Calculated properties

| formula | space group | method | remark | result | experimental value |
|---|---|---|---|---|---|
| Ti2RhPd | P4/mmm | DFT (r2SCAN) | - | V_zz(Pd) 2.92 ×10²¹ V/m²; electric field gradient asymmetry η at the palladium nucleus 0.00; unsigned quadrupole coupling constant (QCC) of Pd 46.5 MHz; highest-frequency Pd NQR line 14.0 MHz | - |
| LaNiGe3 | Cmmm | DFT (r2SCAN) | - | ω_p 3.74 eV; rms band velocity at the Fermi level 6.08 ×10⁵ m/s; electrical resistivity times electron MFP 22.6 ×10⁻¹⁶ Ω m²; smallest principal plasma frequency 2.28 eV; maximum plasma energy ħω_p 4.44 eV; product of bulk resistivity and mean free path (ρ_0λ) along the optimal axis 15.8 ×10⁻¹⁶ Ω m² | - |
| Ni8Ru | I4/mmm | DFT (r2SCAN) | - | ε_2 at 0.5 eV excluding the intraband (Drude) term 75; ε_2 at 0.75 eV excluding the intraband (Drude) term 54; ε_2 at 1 eV excluding the intraband (Drude) term 54; ε_2 at 1.25 eV excluding the intraband (Drude) term 49; ε_2 at 1.5 eV excluding the intraband (Drude) term 39; ε_2 at 2 eV excluding the intraband (Drude) term 26 | - |
| C2FeKO6 | R-3 | r2SCAN+U | - | mean atomic volume 12.2 Å³/atom | - |
| ordered Cs1.5Na0.5ZnCl4 | P-3m1 | hybrid DFT (HSE06) | - | theoretical band-gap energy 6.11 eV | - |
| In2LaSn | P4/mmm | DFT (r2SCAN) | - | 450 nm reflectance 62 %; 550 nm reflectance 72 %; 633 nm reflectance 73 %; 650 nm reflectance 73 % | - |
| YIrGa | Pnma | DFT (r2SCAN) | - | Y 4d partial density of states at the Fermi level per eV per Y atom 0.71; Ir 5d partial density of states at the Fermi level per eV per Ir atom 0.43; Ga 4s partial density of states at the Fermi level per eV per Ga atom 0.028; Ga 4p partial density of states at the Fermi level per eV per Ga atom 0.69 | - |
| PPd8Ti2 | Immm | DFT (r2SCAN) | - | CIELAB lightness L* 81; color coordinate a* -1; CIELAB b* 2; C* (CIELAB color) 2 | - |
| MnHf4S8 | R-3m | DFT (r2SCAN) | - | Mn 3d partial density of states at the Fermi level per eV per Mn atom 0.20; Hf 5d partial density of states at the Fermi level per eV per Hf atom 0.63; S 3p partial density of states at the Fermi level per eV per S atom 0.077 | - |
| NiOZr3 | Cmcm | DFT (r2SCAN) | - | bulk modulus K 162 GPa | - |
| Sc4In5Al2 | P2/m | DFT (r2SCAN) | metallic, and in good metals electrons carry most of the heat | bulk-to-shear modulus ratio 1.57; longitudinal sound velocity v_L 4.92 km s⁻¹; shear-wave speed c_s 2.89 km s⁻¹; Debye sound velocity v_D 3.20 km s⁻¹; T_D 342 K; κ_min 0.77 W/mK | - |
| NaSbO3 | Fd-3m | r2SCAN shifted to the HSE06 gap | - | long-wavelength limit of the optical refractive index n_∞ 1.75; electronic contribution to the dielectric constant 3.06; refractive index at a wavelength of 589 nm 1.78; Abbe number 35; photon energy hν at the 1 per micron onset of direct absorption 4.43 eV; theoretical optical absorption onset relative to E_g 0.90 eV | NaSbO3 (R-3): refractive index 1.75 (powder, commercial grade, about 95% pure) |
| DyNiGe2 | Cmcm | DFT (r2SCAN) | - | mean atomic volume 17.4 Å³/atom | DyNiGe2 (Immm): volume 18.22 Å³/atom (293 K, diffraction) |
| BaCoFeCmO6 | Cm | r2SCAN+U | - | total magnetic moment 1 μB per formula unit; saturation magnetisation μ_0M_s 0.099 T; spin polarization P at the Fermi energy -95 % | - |
| BiFeO5Zn | P2_1/c | r2SCAN+U | - | density-of-states mass of conduction electrons 0.38 m_e; effective density of states for electrons at room temperature 5.9e+18 per cm³; energy separation to the next conduction band of the same spin 1.09 eV; hole eff. mass 4.8 m_e; density-of-states mass m_d* for holes 7.8 m_e; valence-band effective DOS at room temperature 5.5e+20 per cm³ | - |
| BaILuO6 | P312 | DFT (r2SCAN) | - | effective mass of electrons 0.62 m_e | - |
| CaPrO(BO3) | Pnma | DFT (r2SCAN) | - | heat of formation -3.25 eV/atom | - |
| AsClRb4 | I4_1/amd | r2SCAN+rVV10 | - | distance to the convex hull 39 meV per atom; energy of cohesion 2.28 eV/atom; crystallographic density D_x 2.92 g cm⁻³ | - |
| BiNaO6Si2 | C2/c | r2SCAN shifted to the HSE06 gap + SOC | - | photon energy hν at the 1 per micron onset of direct absorption 4.65 eV; theoretical optical absorption onset relative to E_g 0.00 eV; photon energy hν at the 10 per micron onset of direct absorption 4.97 eV; direct absorption coefficient at 589 nm 0.00 per μm; ideal solar conversion efficiency of a 0.5 micron thick PV cell without phonon-assisted absorption 0.0 % | - |
| Au5Mg | P-62m | DFT (r2SCAN) | - | Fermi-level DOS including spin-orbit effects 0.27 per eV per atom | - |
| AuPdV | C2/c | DFT (r2SCAN) | - | shortest V–Au bond length 2.76 Å; shortest V–Pd bond length 2.76 Å | - |
| C4H10Cl4O2W | Cc | r2SCAN+rVV10 | - | mean atomic volume 12.3 Å³/atom | volume 12.77 Å³/atom (100 K, diffraction) |
| ZrTi2Nb | P4/mmm | DFT (r2SCAN) | - | mean atomic volume 19.3 Å³/atom | - |
| C14H20O2 | P-1 | r2SCAN+rVV10 | - | shortest H–O bond length 1.02 Å; shortest C–H bond length 1.08 Å; shortest C–O bond length 1.24 Å; distance between nearest carbon atoms 1.38 Å | - |